DFT results

| crystal | symmetry | case | experiment | functional | result |
|---|---|---|---|---|---|
| Rh2RuZr3(10-10) slab | P-3m1 | 4.0 Å thick layer | - | r²SCAN | work function 3.50 eV |
| Sc3Pd12Sb | P4/mmm | neutral Pd vacancy (site 5 of 5), 32-atom cell | - | PBEsol | density of states N(E) averaged over approximately EF ± 0.4 eV 0.527 states/eV per atom |
| SrZnO2 | Pnma | - | volume 13.90 Å³/atom (diffraction) | PBEsol | volume 13.5 Å^3/atom |
| InZnLa2 | P4/mmm | neutral In antisite on the Zn site (InZn), supercell size: 32 atoms, reference: pure elements | - | r²SCAN | formation enthalpy -0.52 eV |
| Cu2SiSe4 | I-42m | Br substituting for Se, 1 in 20 | - | HISS | density of states N(E) averaged over approximately EF ± 0.4 eV 0.561 states/eV per atom |
| Al2Cu2PtRhTi2 | P-4m2 | neutral vacant Cu site (VCu) (site 1 of 2), periodic cell with 32 atoms | - | r2SCAN+SOC | density of states N(E) averaged over approximately EF ± 0.4 eV 0.564 states/eV per atom |
| Mo2V6Nb | - | thin film exposing the (001) face, ~9 Å thick, indexed on the ordered crystal's axes, outermost V replaced by Cr | - | PBEsol | mean nearest-neighbour distance 2.442 Å; thickness between the outermost atoms 7.211 Å; substituent–host NN distance in the slab 2.327 Å |
| strontium stannate (SrSnO3) | Imma | substitutional Si on the O site (SiO) (3-fold site), 1-in-18 replacement | - | HSE06 | mean dopant-site bond length (CN = 2) 2.127 Å; volumetric strain based on volume per atom 7.245 % |